| Compound | Symmetry | System | Method | Remark | Result | lab value |
|---|---|---|---|---|---|---|
| Sr7Cu16MnO24 | P1 | - | r2SCAN+U | - | theoretical band gap Eg 1.37 eV | - |
| Sr4SnO6 | R-3c | - | HSE06 | - | theoretical smallest direct gap 4.79 eV | - |
| CaSi₂O₅ | No. 14 | - | r2SCAN+rVV10 | - | net magnetization 0.00 μ_B/atom | - |
| Ba₄Hf₂C₂O₇ | No. 51 | - | r2SCAN | - | theoretical smallest direct gap 2.81 eV | - |
| trigonal yttrium oxysulfide | - | - | r2SCAN+rVV10 | - | net magnetization 0.00 μ_B/atom | - |
| Ag₉Ta₈O₂₄ | No. 148 | - | r2SCAN | - | theoretical band gap Eg 0.00 eV | - |
| Ca₈Mg₇Ge₉O₃₂ | No. 1 | - | r2SCAN | - | net magnetization 0.00 μ_B/atom | - |
| NbCl3 | Amm2 | - | r2SCAN+rVV10 | - | mass density 3.31 g/cm³; E_hull (compound itself excluded from the hull) 109 meV per atom; cohesive energy per atom 4.21 eV atom⁻¹ | NbCl3 (phase not stated): density = 3.61 g/cm³ (293 K) |
| PtV₂₆N₂₇ | No. 187 | - | r2SCAN | - | net magnetization 0.00 μ_B/atom | - |
| Mg3GeTe | R-3m | - | r2SCAN+rVV10 | - | shear modulus of elasticity 19 GPa; modulus of elasticity 47 GPa | - |
| lithium cuprate(101) surface | No. 71 | - | r2SCAN+U+rVV10 | - | γ_surf 0.76 J m⁻² | - |
| TlAg₃F₆ | No. 14 | - | r2SCAN+rVV10 | - | mass density 7.23 g/cm³; E_hull (compound itself excluded from the hull) 40 meV per atom; cohesive energy per atom 3.23 eV atom⁻¹ | - |
| Ba₂MgH₂O₂ | No. 139 | - | HSE06 | - | theoretical band gap Eg 4.08 eV | - |
| Na8HgTe4 | P4/mmm | - | r2SCAN+rVV10 | - | volume 30.2 Å^3/atom | - |
| BaBON | R-3c | - | HSE06 | - | theoretical smallest direct gap 4.10 eV; theoretical energy gap including spin-orbit interaction 4.04 eV; mass density 4.92 g/cm³; E_hull (compound itself excluded from the hull) 52 meV per atom | - |
| La₂HfTaO₇F(010) surface | No. 2 | against: GaN | r2SCAN | - | ionisation potential from a semi-local functional 7.11 eV; χ (semilocal DFT) 2.42 eV | - |
| Gd₂Mn₂O₇ | No. 4 | - | r2SCAN | - | shear modulus of elasticity 93 GPa; modulus of elasticity 239 GPa | - |
| neodymium tantalate | No. 14 | - | r2SCAN | - | static k value 39.5 | NdTaO4 (M-type fergusonite, I2/a, C2/c): static permittivity = 18.7 (ceramic, 300 K, infrared reflectivity fit) |
| Pa₂CuAu₃ | No. 25 | - | r2SCAN | the magnetic order is undecided | site magnetic moment (max.) 0.96 μB; Js 0.24 T; absolute value of the spin polarization at EF 42 % | - |
| Mo₇Se₈ | No. 2 | - | r2SCAN | the magnetic order is undecided | net magnetization 0.14 μ_B/atom | - |
| Tl₂Ge₆S₇ | No. 8 | - | vdW-DF3-opt2 | - | theoretical difference between the minimum direct gap and the fundamental band gap of the freestanding monolayer 0.08 eV; depth of the highest occupied state below the vacuum level in an isolated layer 3.79 eV; vacuum potential step across an isolated monolayer 0.17 eV; theoretical ΔEg (free-standing 1L − bulk) 0.26 eV; 2D magnetization M2D of a freestanding layer 0 μB per nm² | - |
| titanium phosphide | No. 166 | spin-paired calculation | r2SCAN | - | volume 15.6 Å^3/atom | - |
| Li13W15N28 | R3 | - | r2SCAN | the magnetic order is undecided | site magnetic moment (max.) 0.04 μB; Js 0.02 T; absolute value of the spin polarization at EF 4 %; min(E_non-FM) − EFM 0.0 meV per magnetic atom | - |
| K₇AsTeS | No. 186 | - | r2SCAN+rVV10 | - | bulk modulus K 16 GPa | - |